Formula, Symmetry, System, observed, Method, Volume [Å³ per atom]
Ge1 Hf1 O4, I4̄m2, -, Ge1 Hf1 O4 (I41/a): volume 10.34 Å³/atom (diffraction), mBEEF, 12.1
Rh2 Ti1 Zn1, Pmmm, -, -, r2SCAN-L, 14.2
monoclinic MgWO₄, -, (001) in-plane biaxial strain of -0.8%, unstrained MgWO4 (P2/c): volume 11.00 Å³/atom (diffraction), r2SCAN+rVV10, 10.7
As3 Ga2 In4 P3, P3m1, at 4 GPa, -, r2SCAN+rVV10, 23.7